First-principles data

fluorite-type AuGa2 | PET-OMAD-S (machine-learned potential) | energy of formation -0.24 eV/atom
Al3NAs2 [#119] | LDA | energy of formation -0.60 eV/atom
w-BN [P63mc] | rVV10 | energy of formation -1.24 eV/atom; vs lab value: formation enthalpy = -262 kJ/mol, or -1.36 eV/atom (w-BN (wurtzitic), 298 K, derived from measured w-BN to h-BN transformation enthalpy, differential scanning calorimetry)
HfVN2 [#160] | rVV10 | energy of formation -1.20 eV/atom
AlB2N2P [#119] | GGA-PBE | energy of formation -0.59 eV/atom
TiAgIn2 [P3m1] | GGA-PBEsol | energy of formation 0.09 eV/atom
Ga2BP3 [#156] | PET-OMAD-S (machine-learned potential) | energy of formation -0.20 eV/atom
K2MgF4 [#139] | GGA-PBEsol | energy of formation -3.16 eV/atom
InScAl2N4 [#166] | GGA-PBEsol | energy of formation -1.08 eV/atom
gamma TiAl | GGA-PBEsol | energy of formation -0.41 eV/atom; vs lab value: formation enthalpy = -72.7 kJ/mol
ZnSe | r2SCAN+rVV10 (remark: doubtful: it includes the strain energy of another functional's geometry) | energy of formation -0.82 eV/atom; vs lab value: formation enthalpy = -163.2 kJ/mol, or -0.8457 eV/atom (zincblende, 300 K)
A-type Sc2O3 | GGA-PBE (remark: doubtful: it includes the strain energy of another functional's geometry) | energy of formation -3.42 eV/atom; vs lab value: Sc2O3 (Ia-3): formation enthalpy = -1906.7 kJ/mol (298 K)